Computed values

* SrBaO₈ (#5): GGA-PBEsol E_f -1.12 eV per atom
* AuCN (#183): optB88-vdW E_f 0.34 eV per atom
* Au₃Na₃H₄F₂ (#8): PET-MAD-S 1.6 (machine-learned potential) E_f -0.83 eV per atom
* Al₄N₂AsSb (#25): GGA-PBEsol E_f -0.46 eV per atom
* CuAuLaCa (#216): r2SCAN+D3(BJ) (remark: doubtful: it includes the strain energy of another functional's geometry) E_f -0.48 eV per atom
* CuCNSe (#160): GGA-PBEsol E_f 0.29 eV per atom
* TiNa₃KS₄ (#215): PET-MAD-S 1.6+D3(BJ) (machine-learned potential) E_f -1.49 eV per atom
* Al₂NiY (#63): LDA E_f -0.69 eV per atom
* Ga2TaNbO8 (Cm): r2SCAN+D3(BJ) (remark: doubtful: it includes the strain energy of another functional's geometry) E_f -2.63 eV per atom
* L21 SnNi₂Ti: RPA@PBEsol (remark: doubtful: it includes the strain energy of another functional's geometry) E_f -0.48 eV per atom; vs measured: formation enthalpy = -187 kJ/mol (298 K, direct reaction calorimetry)
* SnGe₂Te₃ (#8): PET-OMat-S (machine-learned potential) E_f -0.16 eV per atom
* BaSrCd4N4 (C2/m): GGA-PBEsol (remark: doubtful: it relaxed to a cell whose proportions differ from the given one's by over 8%) E_f -0.03 eV per atom
* Mo₂NbW₆Ta₃ (#71): LDA (remark: doubtful: it includes the strain energy of another functional's geometry) E_f -0.10 eV per atom
* Cu₂SiS₂Te (#44): GGA-PBEsol E_f -0.33 eV per atom
* Pt₄HfYGe₂ (#187): PET-OMat-S (machine-learned potential) E_f -0.92 eV per atom
* CaAgZnSi2 (I-4m2): SCAN (remark: doubtful: it includes the strain energy of another functional's geometry) E_f -0.32 eV per atom